DFT results

crystal	symmetry	system	theory	result	experiment
Mg1 Ni1 O2	#47	uniaxial strain ε = -4.5% along [001]	PET-OMat-S (machine-learned potential)	largest normal-mode wavenumber at the simulation cell's Brillouin-zone center 603.3 cm^-1; elastic strain energy 17.41 meV atom⁻¹; applied uniaxial stress (σ > 0 for tension) -14.29 GPa	-
KTaO3	Pm-3m	+2% uniaxial strain along [111], other dimensions held	DFT (PBEsol)	computed minimum direct band gap 2.660 eV	unstrained KTaO3 (Pm-3m): smallest direct gap = 4.15 eV (295 K, spectroscopic ellipsometry)
Bi1 Cd1 In1 Te1	#160	lattice fixed to that of CdInSbTe	r2SCAN meta-GGA	mean nearest-neighbour distance 2.838 angstrom; mean Bi-site bond distance (CN = 4) 2.845 angstrom	-
In1 O2 Rb1	#166	-	PET-OMAD-S (machine-learned potential)	lowest zone-centre optic mode frequency (negative when imaginary) 78.53 cm^-1; average κ_L at room temperature 6.973 W m-1 K-1; in-plane (⊥ c) lattice thermal conductivity at room temperature 8.089 W m-1 K-1; κ_ph ∥ c at room temperature 4.742 W m-1 K-1; mean κ_lat of the monoisotopic crystal at room temperature 7.022 W m-1 K-1	-